{"formula": "Fe3Co2Pt", "sg": "P-3m1", "xc": "MACE-MPA-0 (machine-learned potential)", "elastic stiffness constant C44 [GPa]": 57.60}
{"formula": "rhombohedral indium manganese bromide InMnBr3", "sg": "R3m, rhombohedral", "xc": "DFT-PBE", "remark": "not the ground state; doubtful: it includes the strain energy of another functional's geometry", "ΔHf [eV atom⁻¹]": -0.80}
{"formula": "tetragonal WO3", "sg": "P4/ncc", "xc": "PET-OMAD-S (machine-learned potential)", "mean atomic volume [Å³ per atom]": 13.7, "observed": "volume = 13.74 Å³/atom (diffraction)"}
{"formula": "orthorhombic rubidium manganese sulfide Rb2MnS2", "sg": "Ibam, orthorhombic", "xc": "PET-OMat-S (machine-learned potential)", "mean atomic volume [Å³ per atom]": 30.4, "observed": "volume = 29.44 Å³/atom (diffraction)"}
{"formula": "WHfO4", "sg": "Cmmm", "xc": "DFT-PBEsol", "remark": "doubtful: it includes the strain energy of another functional's geometry", "ΔHf [eV atom⁻¹]": -2.52}
{"formula": "tetragonal tin zinc oxide SnZnO2", "sg": "P4mm, tetragonal", "case": "at 4 gigapascals", "xc": "PBE+D3(BJ)", "calculated direct band gap [eV]": 1.391}
{"formula": "Pb2BiTaO6", "sg": "R-3", "case": "-1% uniaxial strain along [11-20]", "xc": "DFT-PBE", "electron effective mass [mₑ]": 0.64}
{"formula": "2H delafossite CuGaO2", "xc": "DFT-PBE", "mean atomic volume [Å³ per atom]": 11.4, "observed": "CuGaO2 (R-3m): volume = 11.32 Å³/atom (diffraction)"}
{"formula": "tetragonal barium hafnium lead oxide Ba2HfPbO6", "sg": "P4/mmm, tetragonal", "case": "ε_biax = +2% in the (001) plane", "xc": "DFT-PBE", "strain energy Es [meV atom⁻¹]": 10.30, "average in-plane normal stress (+ tensile, − compressive) [GPa]": 5.081}
{"formula": "orthorhombic TiSiCSn", "sg": "Pmm2, orthorhombic", "xc": "DFT (LDA)", "density of states N(E) averaged over approximately EF ± 0.2 eV [states/eV per atom]": 1.025, "average vF [10⁵ m/s]": 2.192, "maximum atom-resolved spin moment [μ_B]": 0.001, "degree of spin polarisation around EF [%]": -2.64}
{"formula": "matlockite (PbFCl)", "sg": "P4/nmm, tetragonal", "case": "+3% (001) biaxial strain, out-of-plane dimension fixed", "xc": "DFT (LDA)", "hole conductivity effective mass (directional harmonic mean) [mₑ]": 1.460}
{"formula": "TiSn2SSe5", "sg": "P3m1", "case": "+1.5% uniaxial strain along [11-20]", "xc": "DFT (LDA)", "strain energy Es [meV atom⁻¹]": 1.574, "stress along the uniaxial loading direction (positive for tension) [GPa]": 1.555}
{"formula": "trigonal S", "sg": "P3221, trigonal", "xc": "PBEsol+D3", "remark": "without LO-TO splitting", "highest-frequency Γ mode without LO–TO splitting [1/cm]": 489, "observed": "S (orthorhombic (rhombic), Fddd): highest zone-centre phonon = 473 cm⁻¹ (polycrystal, 300 K, Raman-active Ag internal mode, Raman scattering)"}
{"formula": "monoclinic indium sulfide InS", "sg": "C2/m, monoclinic", "case": "+3% (010) biaxial strain, out-of-plane dimension fixed", "xc": "DFT (LDA)", "min. optical phonon freq. at Γ (imag. as negative) [1/cm]": 60.05}
{"formula": "tetragonal Ca2SnGeF8", "sg": "P4mm, tetragonal", "xc": "PET-MAD-S 1.6 (machine-learned potential)", "remark": "doubtful: it includes the strain energy of another functional's geometry", "ΔHf [eV atom⁻¹]": -3.19}
{"formula": "orthorhombic ordered W0.5Mo0.5", "sg": "Cmmm, orthorhombic", "case": "+2% (100) biaxial strain, out-of-plane dimension fixed", "xc": "EAM (force field)", "remark": "without LO-TO splitting", "highest-frequency Γ mode without LO–TO splitting [1/cm]": 245}
{"formula": "3C-SiC", "sg": "F-43m, cubic", "case": "ε_biax = +0.5% in the (001) plane", "xc": "PBE0", "calculated electronic band gap [eV]": 2.89, "observed": "unstrained SiC (β (cubic, diamond-type), F-43m): band gap = 2.2 eV"}
{"formula": "PbSnO2", "sg": "P4/nmm", "case": "-0.8% biaxial strain in the (001) plane", "xc": "PET-OMAD-S+D3(BJ) (machine-learned potential)", "remark": "without LO-TO splitting", "highest-frequency Γ mode without LO–TO splitting [1/cm]": 504}
{"formula": "hexagonal zirconium manganese aluminum arsenide ZrMn6Al3As3", "sg": "P-6m2, hexagonal", "case": "ε_biax = +3% in the (0001) plane", "xc": "PET-OMat-S (machine-learned potential)", "strain energy Es [meV atom⁻¹]": 24.82, "average in-plane normal stress (+ tensile, − compressive) [GPa]": 8.431}
{"formula": "tetragonal lead niobium tin oxide Pb2NbSnO6", "sg": "P4/mmm, tetragonal", "xc": "SCAN", "density of states N(E) averaged over approximately EF ± 0.2 eV [states/eV per atom]": 0.345}
{"formula": "Ni3CuBi2", "sg": "P-6m2", "case": "on the lattice of Ni3CuIn2", "xc": "DFT (LDA)", "density of states N(E) averaged over approximately EF ± 0.2 eV [states/eV per atom]": 0.535}
{"formula": "monoclinic chromium fluoride CrF2", "sg": "P21/c, monoclinic", "case": "+2.25% strain along the [100] axis, no transverse cell relaxation", "xc": "DFT-PBEsol", "maximum atom-resolved spin moment [μ_B]": 3.459, "strain energy Es [meV atom⁻¹]": 0.775, "stress along the uniaxial loading direction (positive for tension) [GPa]": 1.477, "observed": "unstrained CrF2 (monoclinic distorted rutile, P21/c): ordered moment = 3.6 μB (for Cr, neutron powder diffraction)"}
{"formula": "rhombohedral ordered Sn0.5Ge0.5Se", "sg": "R-3m, rhombohedral", "case": "ε_biax = -1% in the (0001) plane", "xc": "PBEsol+SOC", "mean atomic volume [Å³ per atom]": 23.6}
{"formula": "trigonal titanium molybdenum nitride TiMoN2", "sg": "P-3m1, trigonal", "xc": "DFT-PBEsol", "B0 [GPa]": 335}